Task: estimate the r2SCAN+rVV10 result for SrNdCoSi (P4/nmm).
Answer: atomic volume 27 Å³ per atom

Q: What does r²SCAN give for Ca<sub>4</sub>SiN<sub>4</sub> (P-1)?
A: The atomic volume is 14 Å³ per atom.
Measurements on Ca4SiN4 (P21/c) find a volume of 15.05 Å³/atom (293 K, diffraction).

Task: estimate the r2SCAN+rVV10 result for a neutral S vacancy in LaBiOS2 (R-3m).
Answer: change in total supercell magnetisation on introducing a vacancy 0.00 μ_B

Task: estimate the r²SCAN result for the (001) surface of Co<sub>2</sub>NiPt<sub>3</sub> (P2<sub>1</sub>/m).
Answer: γ<sub>surf</sub> 1.7 J/m^2

Task: estimate the r²SCAN result for PbMg(BO<sub>3</sub>)<sub>2</sub> (R-3).
Answer: ρ 5.71 g/cm³, E<sub>compound</sub> − E<sub>competing</sub> phases -18 meV/atom and crystal binding energy relative to isolated atoms 5.64 eV atom⁻¹

Task: estimate the r2SCAN+rVV10 result for the (112) surface of In<sub>3</sub>Te<sub>2</sub>Se (I4/mmm).
Answer: workfunction 4.3 eV

Q: What does r²SCAN give for LuZr2TaPbC3 (P-6m2)?
A: The atomic volume is 16 Å³ per atom.

Q: What does r2SCAN+U give for NaSr<sub>39</sub>Cu<sub>15</sub>ThO<sub>64</sub> (P1)?
A: The formation energy from the elements is -2.3 eV atom⁻¹.

Task: estimate the HSE06 result for CsHf<sub>4</sub>O<sub>7</sub>N (Cm).
Answer: calculated bandgap energy 5.0 eV

Q: What does r²SCAN give for Na<sub>3</sub>LaH<sub>2</sub>O<sub>2</sub> (Pmma)?
A: The compression modulus is 45 GPa.

Task: estimate the r²SCAN result for CaGe2 (P63mc).
Answer: atomic volume 23 Å³ per atom

Task: estimate the r²SCAN result for the (201) surface of CsCuSnS<sub>3</sub> (P4/mcc) (remark: may be polar).
Answer: γ<sub>surf</sub> 0.3 J/m^2

Q: What does r²SCAN give for ZnAlSbTe (R3m)?
A: The shallow-donor binding energy in the hydrogenic effective-mass approximation is 16.2 meV, the hydrogenic donor radius is 39.7 Å and the static permittivity ε<sub>s</sub> in the screened Coulomb potential of a point charge is 11.2.

Q: What does the study of doping limits (r2SCAN, against HSE06's band edges) give for HfSn<sub>2</sub>O<sub>6</sub> (Cmmm)?
A: The E<sub>F</sub> − E<sub>V</sub> at the p-type doping limit is 0.68 eV and the n-type doping limit below the CBM is -1.31 eV.

Q: What does r²SCAN give for ScWC<sub>2</sub> (I4<sub>1</sub>/amd)?
A: The atomic volume is 11 Å³ per atom.

Task: estimate the the study of adsorption in HSE06 (starting from r2SCAN's structures) result for the (0001) surface of Ti<sub>5</sub>Mo<sub>2</sub>Zn<sub>2</sub>C<sub>6</sub> (R3m) (remark: on one of two sides that nearly tie).
Answer: E<sub>ads</sub>(H) from HSE06 -0.29 eV

Q: What does HSE06 give for Ba<sub>2</sub>SeF<sub>2</sub> (I4/mmm)?
A: The calculated direct gap E<sub>g</sub>^dir is 3.84 eV.

Task: estimate the r2SCANh result for Zn<sub>16</sub>SnSi<sub>15</sub>N<sub>32</sub> (P1).
Answer: atomic volume 10 Å³ per atom

Q: What does r2SCAN+U give for V7SiO20 (P-1)?
A: The maximum local magnetic moment is 0.51 μ_B, the saturation magnetisation μ_0M_s is 0.00 T and the FM stabilisation energy against the most favourable competing order is -2 meV per magnetic atom.

Task: estimate the r²SCAN result for the (0001) surface of MgRe<sub>2</sub>N<sub>4</sub> (P6<sub>3</sub>/mmc).
Answer: γ<sub>surf</sub> 1.2 J/m^2

Q: What does r2SCAN, with a core hole give for 2H epsilon-GaSe (element: Ga)?
A: The mean E<sub>B</sub>(Ga 2p3/2) with the core hole included is 1117.2 eV and the span of 2p3/2 XPS binding energies over all gallium sites is 0.02 eV.

Q: What does r²SCAN give for LaBO3 (Pnma)?
A: The ρ is 5.30 g/cm³, the E<sub>compound</sub> − E<sub>competing</sub> phases is -69 meV/atom and the crystal binding energy relative to isolated atoms is 7.07 eV atom⁻¹.
In the lab, LaBO3 (high-temperature monoclinic, P21/m) shows a density of 5.12 g/cm³ (X-ray density).

Task: estimate the r2SCAN+rVV10 result for Sr<sub>4</sub>LaAsSe<sub>4</sub> (I4/mmm).
Answer: shear modulus μ 34 GPa and tensile modulus 83 GPa

Q: What does r²SCAN give for Ge2Nb2O7 (P21)?
A: The net magnetic moment μ is 0.0 Bohr magnetons per atom.